Computed values

| crystal | symmetry | functional | volume [Å³/atom] | measured |
|---|---|---|---|---|
| copper dioxide | Pbca | HSE06 | 10.1 | CuO2 (Fmmm): volume = 18.93 Å³/atom (diffraction) |
| Be6BPO4N4 | Pmn21 | r2SCAN+rVV10 | 7.0 | - |
| Ni2PtIrO8 | Cmmm | r2SCAN+U | 10.4 | - |
| Ti6TaV7S26 | P-3 | r²SCAN | 19.0 | - |